DFT results

Compound & Space group & System & Theory & Remark & Result & observed \\
\hline
Mo6CoAg & #200 & neutral Ag on the Co site, calculated in a cell of 32 atoms & HSE06 & - & density of states within about 0.4 eV of the Fermi energy 0.571 states/eV per atom; spin polarization near the Fermi level -0.96 % & - \\
WIr2Rh & #38 & neutral Rh on the W site (site 2 of 2), calculated in a cell of 32 atoms & PBEsol & - & density of states within about 0.4 eV of the Fermi energy 0.748 states/eV per atom & - \\
Sr2PdNi3As4 & #115 & - & MACE-MPA-0 (machine-learned potential) & - & E_f -0.68 eV/atom & - \\
(001) MnAu2Ag6 surface & #12 & 18.1 Å thin film & r²SCAN & - & E_vac − E_F 4.27 eV & - \\
BaPtAl2 & #160 & neutral Ba vacancy defect, calculated in a cell of 32 atoms & r²SCAN & - & average outward displacement of the defect's nearest neighbors -0.019 angstrom; largest atomic shift in the host crystal 0.908 angstrom & - \\
(10-11) CaTiO3 surface & #148 & 13.1 Å thin film & HSE06 & - & conduction band minimum below the vacuum level 0.95 eV & - \\
Sc2ZrGa2 & - & (101) thin film, thickness ≈ 12 Å, indices referred to the ordered cell, In substituted for the outermost Ga & HISS & - & E_vac − E_F 3.55 eV & - \\
Ca4GeTe4Se & I4 & - & PBEsol & - & E_f -1.36 eV/atom & - \\
Pb2SnS2Se & #1 & Cl at the Se position (next to 3 Pb and 3 Sn), substitution level 1/6 & HSE06 & - & theoretical largest E_g near the Fermi energy 0.382 eV; theoretical HOMO-LUMO gap 0.000 eV & - \\
CrAl4 & - & (101) thin film, ~12 Å thick ({215} of the parent tetragonal lattice), outermost Al replaced by In & r²SCAN & doubtful & E_vac − E_F 4.36 eV & - \\
ZnGa2GeO6 & #164 & neutral O vacancy defect (next to 3 Ga), pure-element reservoirs, 40-atom supercell & MACE-MPA-0 (machine-learned potential) & - & formation energy E_f 4.19 eV & - \\
BiGaO3 & R-3 & (11-20) surface, 5.2 Å film & PBEsol & - & conduction band minimum below the vacuum level 3.36 eV & - \\
KAg2VO4 & #121 & neutral vanadium on the Ag site, calculated in a cell of 32 atoms & r²SCAN & doubtful & largest single-site spin moment (m_max) 1.638 μ_B & - \\
Ir7NiSn2Ge2 & Cm & - & N12 & - & density of states within about 0.4 eV of the Fermi energy 0.684 states/eV per atom & - \\
W2V2S5Te3 & P3m1 & Sb substituting for W (next to 6 Te), 1 in 6 & LDA & - & density of states within about 0.4 eV of the Fermi energy 0.574 states/eV per atom; spin polarization near the Fermi level -6.38 %; net spin magnetic moment per cell 3.106 μ_B; largest single-site spin moment (m_max) 0.471 μ_B & - \\
LiGaS2 & #122 & - & LDA & - & theoretical bandgap 2.85 eV & LiGaS2 (orthorhombic Pna21): band gap = 4.15 eV (single crystal, optical absorption) \\
LaBiRu2O6 & #146 & neutral O vacancy defect (5-fold site), pure-element reservoirs, 30-atom supercell & PBEsol & - & formation energy E_f 3.39 eV & - \\
NbMo3S3Se5 & #8 & Br at the Se position (site 3 of 5), substitution level 1/10 & LDA & - & density of states within about 0.4 eV of the Fermi energy 0.343 states/eV per atom & - \\
(0001) Sc4Co2Au surface & #166 & 21.3 Å thin film & r²SCAN & - & E_vac − E_F 2.73 eV & - \\
(100) Ti4NO surface & #109 & 10.4 Å thin film & PBEsol & - & surface energy γ 2.53 J m⁻² & - \\
(10-10) PdNiSn2 surface & #164 & 13.9 Å thin film & r²SCAN & - & surface energy γ 1.09 J m⁻² & - \\
(100) VCoPtPd surface & #119 & 5.6 Å thin film & r²SCAN & doubtful: it includes the strain energy of another functional's geometry & surface energy γ 2.45 J m⁻² & - \\
BaSb2B2O7 & #155 & Ge at the Sb position, substitution level 1/8 & r²SCAN & - & theoretical largest E_g near the Fermi energy 1.528 eV; theoretical HOMO-LUMO gap 1.266 eV & - \\
(010) La5NiTe2 surface & #55 & 6.3 Å thin film & PBEsol & - & E_vac − E_F 2.90 eV & - \\